Simulation summary

Formula & Space group & experimental value & Method & Result \\
\hline
Mg1 Mo2 O4 & Fd-3m & - & r2SCAN+U & magnetization M 0.0 μB per atom \\
Ca1 Cu1 N1 & P4/mmm & - & r2SCAN & ΔE_f -0.6 eV atom⁻¹ \\
As1 La1 Pt1 & P6₃/mmc & - & r2SCAN+rVV10 & ΔE_f -1.5 eV atom⁻¹ \\
La1 Mn1 Si1 & P4/nmm & - & r2SCAN with spin-orbit coupling, self-consistent & magnetic anisotropy energy density K calculated self-consistently with r²SCAN 0.97 MJ/m³; MAE per magnetic atom (r2SCAN, self-consistent) 0.402 meV \\
Br3 Fe1 Tl1 & Amm2 & - & PBE & ΔE_f -0.6 eV atom⁻¹ \\
Eu1 Na1 O6 W2 & Fm-3m & - & r2SCAN & mean atomic volume 12 Å³ per atom \\
Fe1 Ni1 O6 Sr2 & P4/mmm & SrFe0.5Ni0.5O3 (alloy, Pm-3m): saturation moment per atom 0.36 μB (5 K, SQUID magnetometry) & r2SCAN & site magnetic moment (max.) 2.81 Bohr magnetons; saturation magnetisation μ_0M_s 0.46 T; magnitude of the spin polarization at the Fermi level 41 %; E(lowest non-FM order) − E(FM) 65 meV per magnetic atom \\
LiCaAlF6 & P-31c & band gap 12.65 eV (single crystal, synchrotron VUV reflection and luminescence excitation spectra) & DD-r2SCANH & calculated band-gap energy 14.2 eV \\